ZnAu2Al (P63/mmc) by PET-OMat-S (machine-learned potential) => ΔE_f -0.26 eV atom⁻¹
trigonal InGaAlN3 (P3m1), uniaxially strained by -1% along [0001] by PET-OMAD-S (machine-learned potential) => total energy per atom referenced to zero strain 1.181 meV atom⁻¹, uniaxial tensile stress (negative in compression) -3.042 GPa
scheelite LuVO4, +1.2% biaxial strain parallel to (110) by SevenNet-0 (machine-learned potential) => mean atomic volume 11.7 Å^3/atom; vs expt.: unstrained LuVO4 (I41/amd): volume = 12.80 Å³/atom (298 K, diffraction)
SnPt3S6Se2 (P3m1) by MACE-MPA-0+D3(BJ) (machine-learned potential) (remark: without LO-TO splitting) => top zone-centre optical mode 330 1/cm
Ga4Se3S (Cm) by r²SCAN+D3(BJ) => ⟨d⟩ from the Ga site to its 4 NNs 2.426 Å
rhombohedral YMn2In (R3m) by r²SCAN (remark: doubtful: it relaxed to a cell whose proportions differ from the given one's by over 8%) => net magnetization 1.82 μB per atom
NaScH4 (Cmcm) by r²SCAN => ΔE_f -0.25 eV atom⁻¹
hexagonal MoSi2, [1-100]–[0001] shear strain: +1.8% by PET-OMAD-S (machine-learned potential) => minimum optical phonon frequency ω_min at the Γ point (imaginary modes negative) 184.8 1/cm
tetragonal MgGa2PbN4 (I-42m) by GGA-PBEsol => ΔE_f -0.23 eV atom⁻¹
HgZn2Te3 (P3m1) by GGA-PBEsol (remark: doubtful: the gap is so narrow that the bands may be inverted) => electron band mass 0.03 m_0
Zn2Y2Cu2As3P (Cm) by TASK => calculated E_gap 0.47 eV
orthorhombic ZrTa2C3 (Immm) by r²SCAN => minimum optical phonon frequency ω_min at the Γ point (imaginary modes negative) 119.2 1/cm
cubic LiPbIrH6 (F-43m) by r²SCAN+rVV10 => ΔE_f -0.18 eV atom⁻¹
monteponite (CdO), -0.75% biaxial strain parallel to (110) by mBEEF => mean atomic volume 13.3 Å^3/atom; vs expt.: unstrained CdO (Fm-3m): volume = 12.94 Å³/atom (diffraction)
Ti6Mo2CuNi3 (I4mm) by r²SCAN => DOS near E_F (about ±0.4 eV) 1.036 states/eV per atom, highest Gamma-point phonon wavenumber of the calculated cell 293.9 1/cm
orthorhombic InAl4As4Sb (Imm2) by r²SCAN => electron band mass 0.19 m_0
monoclinic Ba2Nb2O7 (C2/m), uniaxial [010] strain of +3%, laterally clamped by LDA => total energy per atom referenced to zero strain 3.647 meV atom⁻¹, uniaxial tensile stress (negative in compression) 2.020 GPa
RbY2TlS4 (P-6m2), on the lattice of RbY2TlSe4 by SCAN+rVV10 => calculated E_gap 2.27 eV
monoclinic Ag2CdSiSSe3 (Cm) by r²SCAN (remark: without LO-TO splitting) => top zone-centre optical mode 472 1/cm
orthorhombic Cd3Zn2Se2Te3 (Imm2), -1% biaxial strain parallel to (010) by r²SCAN => minimum optical phonon frequency ω_min at the Γ point (imaginary modes negative) 26.75 1/cm
trigonal MoNbCSn (P-3m1) by r²SCAN => mean atomic volume 15.3 Å^3/atom
rhombohedral Mg2CdZnS4 (R3m) by MGGAC => electron band mass 0.33 m_0
rhombohedral Sr2RuGa (R3m), external pressure of 3 GPa by GGA-PBEsol => DOS near E_F (about ±0.2 eV) 0.852 states/eV per atom, Fermi-surface average of v_F 3.120 10⁵ m/s
BeZn2S2Se (P3m1) by PET-MAD-S 1.6 (machine-learned potential) => elastic modulus C44 35.00 GPa, Poisson's ratio (Voigt–Reuss–Hill average) 0.280, isotropic aggregate V_P 5.506 km/s, transverse acoustic velocity v_T in polycrystalline form 3.042 km/s, Debye temperature from elastic constants 379.1 K
monoclinic Ga4NP2As (Pm) by r²SCAN => ΔE_f -0.37 eV atom⁻¹
orthorhombic NbTaAl (Imma) by HSEsol => calculated E_gap 0.00 eV
monoclinic Ga2TaNbO8 (P2) by GGA-PBEsol => Debye temperature from elastic constants 523.1 K
tetragonal MoIr (P4/mmm) by HSE12s => mean atomic volume 14.4 Å^3/atom; vs expt.: MoIr (Pmma): volume = 14.64 Å³/atom (diffraction)
rhombohedral KICl2 (R-3m) by GGA-PBEsol => mean atomic volume 31.5 Å^3/atom; vs expt.: KICl2 (P21/c): volume = 33.47 Å³/atom (diffraction)
B2 MnPd (Pm-3m), -2.4% biaxial strain parallel to (001) by GGA-PBEsol (remark: not the ground state) => mean atomic volume 14.5 Å^3/atom; vs expt.: unstrained MnPd (Pm-3m): volume = 15.63 Å³/atom (diffraction)
tetragonal Ga2Te3 (I4_1md), -1.5% biaxial strain parallel to (001) by r²SCAN => minimum optical phonon frequency ω_min at the Γ point (imaginary modes negative) 34.92 1/cm, direction-averaged optical dielectric constant 7.157, zero-frequency electronic refractive index (directional average) 2.675
orthorhombic Li2GeSSe2 (Cmc2_1) by HSE06 => minimum optical phonon frequency ω_min at the Γ point (imaginary modes negative) 56.90 1/cm